{"formula": "antifluorite Mg2Ge", "sg": "Fm-3m", "xc": "PBEsol", "aggregate compressional wave velocity VP [km/s]": 5.940, "isotropic aggregate VS [km/s]": 3.696, "Debye temperature from elastic constants [K]": 436.7, "observed": "Debye temperature = 488 K"}
{"formula": "galena (PbS)", "sg": "No. 225", "xc": "LDA", "aggregate compressional wave velocity VP [km/s]": 3.742, "isotropic aggregate VS [km/s]": 2.092, "Debye temperature from elastic constants [K]": 237.4, "observed": "longitudinal speed of sound = 4080 m/s (cubic, 298 K), transverse speed of sound = 1900 m/s, or 1.9 km/s (300 K, ultrasonic pulse-echo), Debye temperature = 227 K (cubic, single crystal)"}
{"formula": "cubic ordered Li₂Se₀.₂₅S₀.₇₅", "sg": "No. 221", "xc": "PBEsol", "aggregate compressional wave velocity VP [km/s]": 6.373, "isotropic aggregate VS [km/s]": 3.945, "Debye temperature from elastic constants [K]": 517.6}
{"formula": "B2 AlCo", "xc": "MACE-MPA-0 (machine-learned potential)", "aggregate compressional wave velocity VP [km/s]": 7.475, "isotropic aggregate VS [km/s]": 4.339, "Debye temperature from elastic constants [K]": 633.7, "observed": "Debye temperature = 630 K (calorimetric, adiabatic low-temperature calorimetry)"}
{"formula": "antifluorite Li₂S", "sg": "No. 225", "case": "at p = 15 GPa", "xc": "PET-OMAD-S (machine-learned potential)", "aggregate compressional wave velocity VP [km/s]": 8.434, "isotropic aggregate VS [km/s]": 4.789, "Debye temperature from elastic constants [K]": 694.4}
{"formula": "zinc-blende InP", "sg": "No. 216", "case": "at p = 6 GPa", "xc": "PET-OMAD-S (machine-learned potential)", "aggregate compressional wave velocity VP [km/s]": 5.033, "isotropic aggregate VS [km/s]": 2.377, "Debye temperature from elastic constants [K]": 277.9, "observed": "InP (F-43m) at ambient pressure: longitudinal speed of sound = 4.99 km/s; InP (zincblende, F-43m) at ambient pressure: transverse speed of sound = 3.1 km/s (300 K), Debye temperature = 321 K (0 K)"}
{"formula": "zinc-blende HgSe", "sg": "F-43m", "case": "at 4 GPa", "xc": "PBEsol", "aggregate compressional wave velocity VP [km/s]": 3.167, "isotropic aggregate VS [km/s]": 1.145, "Debye temperature from elastic constants [K]": 128.8, "observed": "HgSe (F-43m) at ambient pressure: Debye temperature = 151 K (from elastic constants, 10 MHz pulse-echo elastic constants)"}
{"formula": "cubic CuSe₂", "xc": "PET-OMAD-S (machine-learned potential)", "aggregate compressional wave velocity VP [km/s]": 4.010, "isotropic aggregate VS [km/s]": 1.858, "Debye temperature from elastic constants [K]": 236.2, "observed": "Debye temperature = 250 K (calorimetric, low-temperature specific heat)"}
{"formula": "rock-salt BaSe", "case": "-1% isotropic strain within the (001) plane", "xc": "PBEsol", "aggregate compressional wave velocity VP [km/s]": 3.801, "isotropic aggregate VS [km/s]": 2.127, "Debye temperature from elastic constants [K]": 216.2}
{"formula": "MgAgBi", "sg": "F-43m", "xc": "PET-OMAD-S (machine-learned potential)", "aggregate compressional wave velocity VP [km/s]": 3.050, "isotropic aggregate VS [km/s]": 1.364, "Debye temperature from elastic constants [K]": 158.1}
{"formula": "B2 TiRu", "xc": "PET-OMAD-S (machine-learned potential)", "aggregate compressional wave velocity VP [km/s]": 6.260, "isotropic aggregate VS [km/s]": 3.429, "Debye temperature from elastic constants [K]": 471.1}
{"formula": "rock-salt ZrN", "sg": "No. 225", "case": "at p = 2.5 GPa", "xc": "PET-OMAD-S (machine-learned potential)", "aggregate compressional wave velocity VP [km/s]": 7.659, "isotropic aggregate VS [km/s]": 4.313, "Debye temperature from elastic constants [K]": 630.1, "observed": "ZrN (Fm-3m) at ambient pressure: Debye temperature = 515 K (calorimetric, heat capacity)"}
{"formula": "diamond cubic Si", "xc": "LDA", "aggregate compressional wave velocity VP [km/s]": 8.739, "isotropic aggregate VS [km/s]": 5.166, "Debye temperature from elastic constants [K]": 631.0, "observed": "longitudinal speed of sound = 9 km/s (cubic), transverse speed of sound = 5845 m/s (diamond, 298 K), Debye temperature = 650 K (diamond, 0 K)"}
{"formula": "zinc-blende ZnSe", "sg": "F-43m", "case": "-1% biaxial strain in the (001) plane", "xc": "PBEsol", "aggregate compressional wave velocity VP [km/s]": 4.435, "isotropic aggregate VS [km/s]": 2.300, "Debye temperature from elastic constants [K]": 273.1, "observed": "unstrained ZnSe (F-43m): longitudinal speed of sound = 4.37 km/s, transverse speed of sound = 2.46 km/s, Debye temperature = 271 K (calorimetric, low-temperature heat capacity)"}
{"formula": "2H-SiC", "sg": "No. 186", "case": "+1% isotropic strain within the (101̄0) plane", "xc": "PBEsol", "aggregate compressional wave velocity VP [km/s]": 11.94, "isotropic aggregate VS [km/s]": 7.593, "Debye temperature from elastic constants [K]": 1134, "observed": "unstrained SiC (3-layer polytype, F-43m): Debye temperature = 1110 K (calorimetric, T→0 limit from published cryogenic heat capacities); unstrained SiC (phase not stated): longitudinal speed of sound = 11400 m/s (ceramic, sintered, high density plate, ultrasound), transverse speed of sound = 7.27 km/s"}
{"formula": "α-GeTe", "sg": "R3m", "case": "-1% uniaxial strain along [1-100]", "xc": "PBEsol", "aggregate compressional wave velocity VP [km/s]": 3.753, "isotropic aggregate VS [km/s]": 2.303, "Debye temperature from elastic constants [K]": 255.1, "observed": "unstrained GeTe (R3m): longitudinal speed of sound = 3.3 km/s (polycrystal, resonant ultrasound spectroscopy), transverse speed of sound = 1.74 km/s (polycrystal, 300 K, resonant ultrasound); unstrained GeTe (rhombohedral, R3m): Debye temperature = 215.3 K (ceramic, 300 K, from elastic constants, derived from ultrasonic sound velocities)"}
{"formula": "alpha-MgH₂", "sg": "No. 136", "case": "under +4.5% shear between [001] and [100]", "xc": "PBEsol", "aggregate compressional wave velocity VP [km/s]": 8.067, "isotropic aggregate VS [km/s]": 4.713, "Debye temperature from elastic constants [K]": 721.8}
{"formula": "HgTe", "sg": "F-43m", "xc": "PBEsol", "aggregate compressional wave velocity VP [km/s]": 2.780, "isotropic aggregate VS [km/s]": 1.337, "Debye temperature from elastic constants [K]": 137.4, "observed": "longitudinal speed of sound = 2.76 km/s (298 K), Debye temperature = 147.5 K"}
{"formula": "cubic MoNb", "sg": "No. 221", "case": "periodic 1/1 multilayer", "xc": "r2SCAN", "aggregate compressional wave velocity VP [km/s]": 5.906, "isotropic aggregate VS [km/s]": 2.870, "Debye temperature from elastic constants [K]": 375.8, "observed": "Nb0.5Mo0.5 (alloy, bcc, Im-3m): Debye temperature = 380 K (calorimetric)"}
{"formula": "cubic BAs", "case": "at p = 12 GPa", "xc": "PET-OMAD-S (machine-learned potential)", "aggregate compressional wave velocity VP [km/s]": 7.759, "isotropic aggregate VS [km/s]": 4.568, "Debye temperature from elastic constants [K]": 647.1, "observed": "BAs (zincblende, F-43m) at ambient pressure: Debye temperature = 800 K"}
{"formula": "ScCuSn", "sg": "F-43m", "xc": "PET-MAD-S 1.6 (machine-learned potential)", "aggregate compressional wave velocity VP [km/s]": 4.948, "isotropic aggregate VS [km/s]": 2.880, "Debye temperature from elastic constants [K]": 351.4}
{"formula": "CsCl-type CsI", "sg": "No. 221", "xc": "PBE", "aggregate compressional wave velocity VP [km/s]": 2.361, "isotropic aggregate VS [km/s]": 1.329, "Debye temperature from elastic constants [K]": 121.4, "observed": "longitudinal speed of sound = 2.225 km/s (CsCl type, 286 K, Hill average from single-crystal constants, ultrasonic pulse), transverse speed of sound = 1.267 km/s (CsCl structure, polycrystal, derived from elastic constants and density, VRH average), Debye temperature = 127 K"}
{"formula": "wurtzite SiGe", "sg": "P63mc", "case": "-0.8% biaxial strain in the (0001) plane", "xc": "PBEsol", "aggregate compressional wave velocity VP [km/s]": 6.389, "isotropic aggregate VS [km/s]": 3.801, "Debye temperature from elastic constants [K]": 454.9}
{"formula": "cubic ordered Mg₀.₇₅Zn₀.₂₅Se", "sg": "No. 215", "xc": "PBEsol", "aggregate compressional wave velocity VP [km/s]": 4.457, "isotropic aggregate VS [km/s]": 2.136, "Debye temperature from elastic constants [K]": 244.0}
{"formula": "L12 SnPd₃", "case": "keeping the Pd₃Pb lattice", "xc": "PBEsol", "aggregate compressional wave velocity VP [km/s]": 4.364, "isotropic aggregate VS [km/s]": 2.227, "Debye temperature from elastic constants [K]": 292.1}
{"formula": "rhombohedral B₂AsSb", "sg": "No. 160", "case": "uniaxially strained by -1.5% along [0001]", "xc": "PBEsol", "aggregate compressional wave velocity VP [km/s]": 6.705, "isotropic aggregate VS [km/s]": 4.199, "Debye temperature from elastic constants [K]": 551.3}
{"formula": "B2 NiBe", "xc": "PBEsol", "aggregate compressional wave velocity VP [km/s]": 7.124, "isotropic aggregate VS [km/s]": 3.918, "Debye temperature from elastic constants [K]": 633.9}
{"formula": "antifluorite Na₂Te", "xc": "PET-OMAD-S (machine-learned potential)", "aggregate compressional wave velocity VP [km/s]": 3.243, "isotropic aggregate VS [km/s]": 1.774, "Debye temperature from elastic constants [K]": 185.9}